Computed values

ordered ScIn0.5Al0.5O3 in #146 | RPBE | formation energy: -2.82 eV/atom
LiCu5 in P6/mmm | PET-OMAD-S (machine-learned potential) | formation energy: 0.07 eV/atom
ordered SnS0.5Se1.5 in #164 | r²SCAN+rVV10 (remark: doubtful: it includes the strain energy of another functional's geometry) | formation energy: -0.19 eV/atom
ordered Ge0.625Sn0.375 in #25 | TPSS (remark: doubtful: it includes the strain energy of another functional's geometry) | formation energy: 0.03 eV/atom
LuAlO3 (LuAP) in #8 | r²SCAN+rVV10 (remark: doubtful: it includes the strain energy of another functional's geometry) | formation energy: -3.59 eV/atom
InCuO in #13 | vdW-DF-cx (remark: doubtful: it includes the strain energy of another functional's geometry) | formation energy: -0.46 eV/atom
ordered Zr0.25Ti0.75O2 in #115 | LDA | formation energy: -3.47 eV/atom
In5PAs4 in Cm | r²SCAN+D4 (remark: doubtful: it includes the strain energy of another functional's geometry) | formation energy: -0.37 eV/atom
CuBO2 in I-42d | MACE-MPA-0 (machine-learned potential) | formation energy: -1.48 eV/atom
MgPt in #221 | PBEsol | formation energy: -0.78 eV/atom; vs experiment: MgPt (P213): formation enthalpy -157 kJ/mol (give or take 0.022, at 298 K, by solution calorimetry)
SnCd2Te3 in I4/mmm | PBEsol | formation energy: -0.27 eV/atom
CrTaN2 in #166 | PBEsol | formation energy: -0.80 eV/atom
CaLa4ZnSe8 in #82 | PET-OMat-S (machine-learned potential) | formation energy: -1.75 eV/atom
InScO3 in #161 | LDA (remark: doubtful: it includes the strain energy of another functional's geometry) | formation energy: -2.84 eV/atom
ordered Cd0.25Hg0.25Zn0.5Se in #156 | PBE (remark: doubtful: it includes the strain energy of another functional's geometry) | formation energy: -0.51 eV/atom
CoFePt6 in #139 | PBEsol | formation energy: -0.12 eV/atom
TaTe2 (tantalum ditelluride) in #194 | LDA | formation energy: -0.28 eV/atom
Tb2Ni5Au2Cu3 in #47 | PBE | formation energy: -0.31 eV/atom
Zr2WTiSi4 in #6 | SevenNet-l3i5 (machine-learned potential) | formation energy: -0.68 eV/atom
RbFe2Bi2 in I4/mmm, spins ferromagnetic | PBE (remark: doubtful: it includes the strain energy of another functional's geometry) | formation energy: 0.13 eV/atom
ZrSnS4 in #7 | PBEsol | formation energy: -0.90 eV/atom
Sr2ZrSnO6 in #123 | PBE | formation energy: -2.73 eV/atom
MnFe3 in Pmm2 | PET-OMat-S (machine-learned potential) | formation energy: 0.03 eV/atom
GeSSe in #7 | PBE+D3(BJ) (remark: doubtful: it includes the strain energy of another functional's geometry) | formation energy: -0.32 eV/atom
V2O5 (vanadium pentoxide) in #12 | r²SCAN+D3(BJ)-ATM | formation energy: -2.30 eV/atom; vs experiment: V2O5 (Pmmn): formation enthalpy -1600 kJ/mol (298 K)
LiInS2 (lithium thioindate) in #156 | PBEsol | formation energy: -0.86 eV/atom
ordered LiTa0.5Nb0.5Se3 in #146 | PBEsol | formation energy: -0.81 eV/atom
SnBiSbSe4 in #160 | rVV10 | formation energy: -0.36 eV/atom
CoP (cobalt monophosphide) in #194 | LAK (remark: doubtful: it includes the strain energy of another functional's geometry) | formation energy: -0.18 eV/atom; vs experiment: CoP (Pnma): formation enthalpy -35 kcal/mol (298 K)
ordered Sn0.5Ge0.5S in #8 | PBEsol | formation energy: -0.37 eV/atom
HoCo4B4 in #137 | PBE | formation energy: -0.51 eV/atom
NbVN2 in P-6 | revPBE (remark: doubtful: it includes the strain energy of another functional's geometry) | formation energy: -1.15 eV/atom